DFT (PBE) gives Sm3Fe9Ge9Si (Cm) a volume of 15.5 Å³/atom.
r2SCAN meta-GGA predicts that Ti<sub>2</sub>Ag (I4/mmm, tetragonal) has a volume of 17.1 Å³/atom.
PET-OMat-S (machine-learned potential) predicts that GeSi<sub>2</sub>O<sub>6</sub> (C2, monoclinic) (+2.4% uniaxial strain along [100]) has a volume of 13.9 Å³/atom.
PET-OMat-S (machine-learned potential) predicts that ordered PbS<sub>0.2</sub>Te<sub>0.8</sub> (I4/mmm, tetragonal) (at 0.5 GPa) has a volume of 33.4 Å³/atom.
revTPSS predicts that rock-salt RbBr (Fm-3m, cubic) has a volume of 43.0 Å³/atom. Experiment gives RbBr (Fm-3m) a volume of 40.65 Å³/atom (diffraction).
rev-vdW-DF2 gives SrSnBr<sub>4</sub> (P4/nmm, tetragonal) a volume of 31.3 Å³/atom.
DFT-LDA predicts that GaPO4 (Pnma) has a volume of 10.3 Å³/atom. As measured, GaPO4 (P3121) has a volume of 12.74 Å³/atom (293 K, diffraction).
PET-OMAD-S (machine-learned potential) predicts that In<sub>2</sub>Bi (P6/mmm, hexagonal) has a volume of 27.7 Å³/atom.